First-principles data

At the r2SCAN level, MnO2 in Fd-3m shows a mean atomic volume of 10.7 A^3/atom. In the lab, MnO2 (P42/mnm) shows a volume of 9.30 Å³/atom (diffraction). According to r2SCAN, NaAsS₂ in P2₁/c has a mean atomic volume of 23.6 A^3/atom. Measurements on NaAsS2 (P21/c) find a volume of 23.13 Å³/atom (diffraction). According to r2SCAN, V₂Cr₂C₃ in Cmcm (spin polarization neglected) has a mean atomic volume of 9.1 A^3/atom. At the r2SCAN level, V₂O(AsO₄) in C2/m shows a mean atomic volume of 12.0 A^3/atom. According to r2SCAN+rVV10, Sc₁₀Se₁₉ in P4₂/n has a mean atomic volume of 20.4 A^3/atom. According to r2SCANh, B1 indium mononitride has a mean atomic volume of 12.5 A^3/atom. Experimentally, InN (P63mc) has a volume of 15.39 Å³/atom (diffraction). At the r2SCAN level, CaCu₃Ga₂Sb₂O₁₂ in Pn3̄ shows a mean atomic volume of 10.4 A^3/atom. According to r2SCAN+rVV10, Ca₃(BO₃)As in P6₃/mmc has a mean atomic volume of 16.7 A^3/atom. According to HSE06, Sc₁₂Al₁₁SbN₂₄ in Pm has a mean atomic volume of 12.3 A^3/atom. According to r2SCAN+rVV10, ZnBeTe₂ in I4̄2d has a mean atomic volume of 25.2 A^3/atom. At the r2SCAN level, Zr2CuGa3 in Cm shows a mean atomic volume of 16.8 A^3/atom. According to r2SCAN+rVV10, Ag₈Hg₁₆In₇NbSe₃₂ in P1 has a mean atomic volume of 28.1 A^3/atom. According to r2SCAN, Ti₆Ge₅ in Ibam has a mean atomic volume of 15.9 A^3/atom. When it is measured, the volume is 16.00 Å³/atom (diffraction). At the HSE06 level, Ba4Bi3MgO12 in Im-3m shows a mean atomic volume of 15.2 A^3/atom. According to r2SCAN, Cu3Te2 in P21/m has a mean atomic volume of 19.9 A^3/atom. At the HSE06+D3 level, Cu₃TaSe₂S₂ in Cmm2 shows a mean atomic volume of 20.8 A^3/atom. According to r2SCAN, CaIrB in Pnma has a mean atomic volume of 18.7 A^3/atom. At the r2SCAN+rVV10 level, Y₄ZnI₅ in C2/m shows a mean atomic volume of 33.1 A^3/atom. According to PBEsol, Hf₄NiGe₄ in C2/m has a mean atomic volume of 16.9 A^3/atom. At the r2SCAN+rVV10 level, rorisite (CaClF) in P4/nmm shows a mean atomic volume of 16.8 A^3/atom. When it is measured, the volume is 17.23 Å³/atom (diffraction). At the r2SCAN level, Zr₅BBi₃ in P6₃/mcm shows a mean atomic volume of 21.3 A^3/atom. According to r2SCAN, Ca₂Ir₂O₇ in Imma has a mean atomic volume of 12.1 A^3/atom. According to HSE06+D3, SbAsS3 in Pnma has a mean atomic volume of 22.1 A^3/atom. According to r2SCAN+rVV10, TlTeS in P1 has a mean atomic volume of 30.1 A^3/atom. According to r2SCAN, Ti4N in Pm-3m has a mean atomic volume of 14.4 A^3/atom. According to r2SCAN, ordered Mg₀.₂₅Hg₀.₂₅Zn₀.₅Se in I4̄ has a mean atomic volume of 25.1 A^3/atom. At the r2SCAN level, ScZr₄N in C2/c shows a mean atomic volume of 20.3 A^3/atom. At the r2SCAN+rVV10 level, Ag₃InF₇ in C2/c shows a mean atomic volume of 14.9 A^3/atom. According to r2SCAN+rVV10, La4Se2I3 in P-3m1 has a mean atomic volume of 33.7 A^3/atom. According to r2SCAN+rVV10, BaAg3Zn2 in P6/mmm has a mean atomic volume of 20.9 A^3/atom. At the r2SCANh level, SrY₂O in R3̄m shows a mean atomic volume of 26.3 A^3/atom. According to r2SCAN, La₃PtGe₃ in Imm2 has a mean atomic volume of 25.6 A^3/atom.